DFT results

barium nickelate (No. 186), +2.25% biaxial strain in the (0001) plane, other dimensions held | DSH | calculated smallest direct gap: 4.126 eV
Y$_{2}$C (R$\bar{3}$m, No. 166) | HISS | volume: 23.1 Å³ per atom [expt.: volume 22.71 Å³/atom (diffraction)]
Ti$_{3}$InO (Cmcm, No. 63) | MACE-MPA-0 (machine-learned potential) | formation energy: -1.18 eV per atom
Mg2CdZnTe4 (Cm), -1% uniaxial strain along [001] | MACE-MPA-0 (machine-learned potential) | energy relative to the unstrained cell: 0.398 meV/atom | uniaxial stress, positive in tension: -0.377 GPa
Li2Ge2Se3 (C2/m) | PET-MAD-S 1.6 (machine-learned potential) | volume: 23.5 Å³ per atom
VPb (P213) | PET-OMat-S (machine-learned potential) | volume: 20.2 Å³ per atom
CoPt2Pd (P4/mmm), on the lattice of CoPt2Ni | DFT (r2SCAN) | density of states within about 0.2 eV of the Fermi level: 0.819 states/eV per atom | mean Fermi velocity: 4.697 10⁵ m/s | spin polarisation near the Fermi level: -46.66 % | largest spin moment on one atom: 2.189 μB
Ba$_{2}$SrTi$_{3}$O$_{9}$ (Cm, No. 8) | DFT (r2SCAN) | mean electron effective mass: 0.87 electron masses
ordered Zr$_{0.25}$Ti$_{0.75}$S$_{2}$ (R$\bar{3}$m, No. 166) | HSE06+D3(BJ) | formation energy: -1.62 eV per atom
C10H10Cl2CdN6O2 (P-1), +1.2% biaxial strain in the (001) plane | PET-OMat-S+D3(BJ) (machine-learned potential) | volume: 10.9 Å³ per atom
Cs2UI6 (P-3m1) | DFT (r2SCAN) (remark: doubtful) | density of states within about 0.2 eV of the Fermi level: 0.484 states/eV per atom | spin polarisation near the Fermi level: 100 %
Rb$_{2}$CaSe$_{2}$O$_{8}$ (R$\bar{3}$m, No. 166), -0.75% (0001) biaxial strain | hybrid DFT (HSE06) (remark: doubtful) | hole mass (harmonic mean over directions): 7.669 m_e
ordered Hf$_{0.8}$Zr$_{0.2}$Ag (P4/mmm, No. 123) | optB88-vdW | formation energy: 0.06 eV per atom
NiZn$_{2}$O$_{4}$ (Imma, No. 74), -2.25% (010) biaxial strain | DFT (r2SCAN) | volume: 9.9 Å³ per atom
Na2Zn2SbAs (P-4m2) | SevenNet-l3i5 (machine-learned potential) | elastic constant C11: 40.93 GPa | elastic constant C12: 28.27 GPa | elastic constant C13: 16.73 GPa | elastic constant C33: 52.51 GPa | elastic constant C44: -5.06 GPa
LuBi$_{3}$Mo$_{4}$N$_{12}$ (C2, No. 5) | hybrid DFT (HSE06) | volume: 15.6 Å³ per atom
Na$_{3}$PuO$_{4}$ (Fmmm, No. 69), +3.6% biaxial strain in (001), no Poisson relaxation | PET-OMat-S (machine-learned potential) (remark: without LO-TO splitting) | highest zone-center phonon frequency: 588 cm⁻¹
Rb$_{2}$SBr$_{4}$ (I4/mmm, No. 139), applied [100]–[001] shear of +4.5% | hybrid DFT (HSE06) | calculated band gap: 3.13 eV
LiScPdGe (P-43m) | DFT (LDA) (remark: doubtful: it includes the strain energy of another functional's geometry) | energy relative to the F-43m order: 272.1 meV/atom
Ti12CO3N2 (Cmm2), at 7.5 GPa | r2SCAN+rVV10 | density of states within about 0.4 eV of the Fermi level: 0.488 states/eV per atom
CsK$_{2}$Au$_{3}$C$_{6}$ (C2/m, No. 12) | vdW-DF | mean electron effective mass: 0.46 electron masses
SnPtS$_{3}$Se (Pm, No. 6) | DFT (r2SCAN) | onset of strong absorption (10 per μm): 1.696 eV | reflectance at 589 nm: 36.96 % | refractive index at 589 nm: 3.947 | extinction coefficient at 589 nm: 0.756 | refractive index at 193 nm: 2.113 | extinction coefficient at 193 nm: 1.880
Nb3V3Fe2 (C2/m) | SCAN+rVV10 (remark: doubtful: it includes the strain energy of another functional's geometry) | energy relative to the Fmmm order with 75% unlike pairs: -22.91 meV/atom
VSn (P6/mmm), +1% biaxial strain in the (10-10) plane | SevenNet-l3i5 (machine-learned potential) | volume: 20.1 Å³ per atom
CaMg2AgSi (I4mm) | DFT-PBEsol | volume: 21.8 Å³ per atom
Ca$_{2}$Al$_{2}$O$_{5}$ (Ima2, No. 46), 8 GPa | hybrid DFT (HSE06) | volume: 10.8 Å³ per atom
Zr$_{2}$PtCo (P2$_{1}$/m, No. 11) | DFT-PBEsol (remark: doubtful) | density of states within about 0.2 eV of the Fermi level: 0.762 states/eV per atom
Y$_{2}$CoCuO$_{6}$ (R$\bar{3}$, No. 148) | DFT (r2SCAN) | formation energy: -2.40 eV per atom
MgGa$_{2}$Se$_{4}$ (P$\bar{4}$2m, No. 111) | DFT-PBEsol (remark: doubtful) | mean electronic relative permittivity: 6.998 | long-wavelength refractive index (mean over directions): 2.645
In$_{3}$BNAs$_{3}$ (Cm, No. 8) | PET-MAD-S 1.6 (machine-learned potential) | shear modulus (Hill average): 25.32 GPa | Young's modulus (Hill average): 67.53 GPa | Poisson's ratio (Hill average): 0.334 | longitudinal speed of sound in a polycrystal: 4.186 km/s | transverse speed of sound in a polycrystal: 2.092 km/s | elastic Debye temperature: 252.0 K
HfTi3Se8 (C2/m), at 1 GPa | revTPSS | density of states within about 0.4 eV of the Fermi level: 0.260 states/eV per atom
PdPt$_{3}$Si$_{4}$ (Cm, No. 8) | rSCAN (remark: doubtful: it includes the strain energy of another functional's geometry) | energy relative to the Pm order: 1.416 meV/atom